Cd1 Cu1 O6 Se2 (P21/c) was studied in optB86b-vdW, where its average volume per atom equals 14 Å³ per atom. Measurements on it find a volume of 14.13 Å³/atom (293 K, diffraction).

α-germanium(II) selenide (based on the r²SCAN-rVV10 crystal structure) was studied in GGA-PBEsol (remark: on the structure from r²SCAN+rVV10), where its electronic part of the relative permittivity (ε_el) equals 15.2.

CdCl2-type nickelous chloride was studied in r²SCAN, where its formation energy equals -1.1 eV per atom. In experiments on it, the formation enthalpy is -1.056 eV/atom (298 K).

Within MS2, delafossite CoPdO2 (R-3m) is found to have an orientation-averaged shear modulus G of 102 GPa, a Young's modulus of a randomly oriented polycrystal of 266 GPa, a Poisson's ratio of a randomly oriented polycrystal of 0.308, an elastic stiffness c11 of 354 GPa, an elastic stiffness c12 of 128 GPa and an elastic stiffness c13 of 140 GPa.

Within r2SCAN0, AlB2-type MnB2 (P6/mmm) is found to have a lattice parameter a of 3.040 Å and a c lattice constant of 3.172 Å. In the lab, MnB2 (P6/mmm) shows a = 3.009, c = 3.037 Å (hexagonal).

Within PBE0, X2-Y2SiO5 (C2/c) is found to have a lattice parameter a of 14.402 Å, a lattice constant b of 6.756 Å, a c lattice constant of 10.440 Å and an angle β between lattice vectors a and c of 122.15 deg. Experimentally, Y2SiO5 (C2/c) has a = 14.406, b = 6.728, c = 10.421 Å (diffraction, on the paper's own axes).

Within r2SCAN+D3, rock-salt LaP (Fm-3m) is found to have an average volume per atom of 28 Å³ per atom. In experiments on it, the volume is 27.18 Å³/atom (diffraction).

Within r²SCAN, tetragonal thallium monosulfide (I4/mcm) is found to have an atomisation energy per atom of 2.84 eV per atom.

Within r2SCANh, carobbiite (potassium fluoride) is found to have a formation energy of -2.9 eV per atom. Experimentally, it has a formation enthalpy of -134.46 kcal/mol (rock-salt).

ZnTe (F-43m) was studied in r2SCAN+rVV10, where its elastic stiffness c33 equals 73.7 GPa, its elastic stiffness c44 equals 34.0 GPa and its elastic stiffness c66 equals 34.0 GPa. When it is measured, the C44 is 31.2 GPa (cubic).

Within r2SCAN+D4, monoclinic KClO3 (P21/m) is found to have an average volume per atom of 17 Å³ per atom. In the lab, it shows a volume of 17.05 Å³/atom (diffraction).

Within PBEsol+U, B2 Ba1 Cu1 O5 (C2) (remark: on the crystal relaxed again in that, with a U of 7 eV on Cu) is found to have a static dielectric constant ε_0 of 9. In the lab, B2 Ba1 Cu1 O5 (C2) shows a static permittivity of 7.3 (ceramic, microwave frequency).

Within vdW-DF3-opt2, Ag1 La1 Sb2 (P4/nmm) is found to have a formation energy of -0.8 eV per atom.

orthorhombic LuFeO3 (Pnma) was studied in GGA-PBEsol (remark: in its own antiferromagnetic order), where its magnetic moment equals 0.0 Bohr magnetons per atom. In experiments on it, the saturation moment per atom is 0.0108 μB (orthoferrite, in a saturating field, weak ferromagnetic moment of canted antiferromagnet).

Within HSEsol, C15 Laves phase CeIr2 is found to have a magnetic moment of 0.3 Bohr magnetons per atom.

Within HSE, fluorite cadmium difluoride (Fm-3m) is found to have a static dielectric constant ε_0 of 9. As measured, it has a static permittivity of 8.33 (fluorite, 298 K).

skutterudite LaRu4P12 was studied in BEEF-vdW, where its formation energy equals -0.7 eV per atom.

FeB-type zirconium monosilicide was studied in HSEsol, where its lattice parameter a equals 6.931 Å, its lattice constant b equals 3.769 Å and its c lattice constant equals 5.263 Å. When ZrSi (Pnma) is measured, a = 6.993, b = 3.784, c = 5.3 Å (powder, Debye-Scherrer XRD, on the paper's own axes).

lutecium (P63/mmc) was studied in HSE, where its average volume per atom equals 31 Å³ per atom. As measured, Lu (P63/mmc) has a volume of 29.69 Å³/atom (diffraction).

Within HSE06+D3, LaNiC2 (Amm2) is found to have a formation energy of -0.3 eV per atom.

Within MS2, hexagonal iron monogermanide (remark: in its own antiferromagnetic order) is found to have a magnetic moment of 0.0 Bohr magnetons per atom. Experiment gives FeGe (cubic B20, P213) a saturation moment per atom of 0.5 μB.

Cu3 K1 S2 (C2/m) was studied in revPBE+D3, where its average volume per atom equals 17 Å³ per atom. When it is measured, the volume is 18.23 Å³/atom (diffraction).

zircon-type holmium vanadate was studied in PBE0, where its lattice parameter a equals 7.093 Å and its c lattice constant equals 6.235 Å. In the lab, HoVO4 (I41/amd) shows a = 7.123, c = 6.289 Å (zircon, powder XRD).

Within rVV10, wurtz-stannite AgCd2GaS4 is found to have a lattice parameter a of 8.249 Å, a lattice constant b of 7.002 Å and a c lattice constant of 6.716 Å. Experimentally, AgCd2GaS4 (Pmn21) has a = 8.139, b = 6.939, c = 6.601 Å (293 K, diffraction, on the paper's own axes).

Within RPBE, δ-tungsten monocarbide is found to have an elastic stiffness c33 of 920 GPa, an elastic stiffness c44 of 292 GPa and an elastic stiffness c66 of 229 GPa. In experiments on it, the C33 is 972 GPa (single crystal, ultrasonic pulse-echo) and the C44 is 328 GPa (single crystal).

Within rev-vdW-DF2, CaWO4 (I41/a) is found to have an average volume per atom of 13 Å³ per atom. Measurements on it find a volume of 13.02 Å³/atom (298 K, diffraction).

Within vdW-DF3-opt2, hexagonal Sc3In (P63/mmc) is found to have a magnetic moment of 0.3 Bohr magnetons per atom. As measured, Sc3In (P63/mmc) has a saturation moment per atom of 0.038 μB (approximate).

Within mBJ, hexagonal yttrium monoaluminate (using the r²SCAN-relaxed structure) is found to have a calculated band gap of 5.8 eV.

SbSeI (Pnma) was studied in PBE+D3 (remark: the highest of several in any direction), where its zone-centre longitudinal optic mode frequency equals 211 cm-1.

CdI2-type magnesium diiodide (P-3m1) (based on the r²SCAN-rVV10 crystal structure) was studied in RPA, where its atomisation energy per atom equals 2.54 eV per atom. In the lab, it shows a cohesive energy of 174.3 kcal/mol, or 2.519 eV per atom (298 K).

lanthanum calcium oxoborate (Cm) was studied in r²SCAN, where its lattice parameter a equals 8.144 Å, its lattice constant b equals 16.036 Å, its c lattice constant equals 3.626 Å and its angle β between lattice vectors a and c equals 101.45 deg. In the lab, it shows a = 8.168, b = 16.081, c = 3.63 Å (X-ray diffraction, on the paper's own axes).

Within DFT-LDA, lithium metagallate (Pna21) is found to have an orientation-averaged shear modulus G of 49.0 GPa, a Young's modulus of a randomly oriented polycrystal of 126 GPa, a Poisson's ratio of a randomly oriented polycrystal of 0.290, an elastic stiffness c11 of 184 GPa, an elastic stiffness c12 of 78.6 GPa and an elastic stiffness c13 of 63.0 GPa.